Calculated properties

Compound & Symmetry & System & Functional & Remark & Valence band maximum below the vacuum level [eV] & experiment \\
\hline
ordered In0.5Ga0.5Se & P63mc, hexagonal & freestanding sheet, 2-layer-thick film & HSE06@PBE & doubtful & 5.80 & - \\
zinc-blende indium(III) phosphide(110) & F-43m, cubic & 8.3 Å thin film & DFT-PBE & - & 5.09 & ionisation energy 5.69 eV ((110) face, photoelectric threshold) \\
ordered GaP0.4As0.6(11-20) & R3m, rhombohedral & 4.0 Å thin film & DFT (LDA) & - & 5.48 & - \\
tungsten sulfoselenide & C2/m, monoclinic & freestanding sheet, layer count 1 & DFT (LDA) & - & 5.64 & - \\
ferroelectric LN(11-20) & R3c, rhombohedral & 7.7 Å thin film & HSE06@PBE & - & 8.33 & - \\
GeS4Se4SiSn2 & - & freestanding sheet & HSE06@PBE & - & 6.54 & - \\
monoclinic ZrO2 & P21/c & (001) surface, 8.0 Å film & DFT-PBE & doubtful: a label or description may not fit the structure that was computed & 7.12 & - \\
Al2InN2P(11-20) & P3m1, trigonal & 6.9 Å thin film & DFT-r2SCAN & - & 5.14 & - \\
lead(II) selenide & - & (110)-oriented film, roughly 9 Å in thickness, outermost Pb sites occupied by Sn & DFT-PBEsol & - & 4.95 & - \\
ordered Sn0.5Si0.5O2(010) & Cmmm, orthorhombic & 9.7 Å thin film & rev-vdW-DF2 & - & 7.19 & - \\
Cl18PbSi2Zn3 & - & freestanding sheet & DFT-PBEsol & - & 7.55 & - \\
MoSTe & - & V(Te)[0] in a sheet, biaxial strain ε_∥ = +1%, cell size 36 atoms & DFT-PBEsol & doubtful & 4.46 & - \\
AlAsGa2P2(010) & Imm2, orthorhombic & 3.9 Å thin film & DFT-PBE & - & 5.57 & - \\
CGe2Si(11-20) & P3m1, trigonal & 3.6 Å thin film & PBE+D3(BJ) & - & 4.40 & - \\
rock-salt SrTe & Fm-3m & (110) surface, 7.1 Å film & HSE06+D3(BJ) & - & 4.25 & - \\
ordered Sn0.25Si0.75(100) & P2/m, monoclinic & film thickness: 11.4 Å, termination: H & SCAN & - & 4.60 & - \\
In2Al3P3As2 & R3m & (11-20) surface, 8.1 Å film & revPBE+D3(BJ) & - & 5.26 & - \\
zirconium(IV) sulfide & P63mc, hexagonal & freestanding sheet, layer count 1 & PBE+D3(BJ) & - & 6.39 & ZrS2 (P-3m1): ionisation energy 6.9 eV (single crystal, (001) face, photoemission threshold) \\
gallium(II) sulfide & R3m, rhombohedral & freestanding sheet, layer count 1 & DFT (LDA) & - & 6.49 & GaS (P63/mmc): ionisation energy 6.5 eV \\
BiSbSeTe2 & - & freestanding sheet & DFT (LDA) & doubtful & 5.62 & - \\
BrClTi(100) & P4/nmm, tetragonal & 6.9 Å thin film & DFT-PBE & - & 4.07 & - \\
orthorhombic germanium monosulfide & Pnma, orthorhombic & freestanding sheet, 4-layer-thick film & DFT (LDA) & - & 5.11 & GeS (orthorhombic (GeS-type, Pnma)): ionisation energy 5.7 eV (photoemission) \\
BeHgTe3Zn(010) & Cm, monoclinic & 6.4 Å thin film & HSE06@PBE & - & 5.66 & - \\
B3 aluminum antimonide(110) & - & 13.1 Å thin film & DFT-PBEsol & - & 4.86 & ionisation energy 5.22 eV (single crystal, (110) face, 2e+17 carriers per cm³, 300 K, p-type, photoemission threshold) \\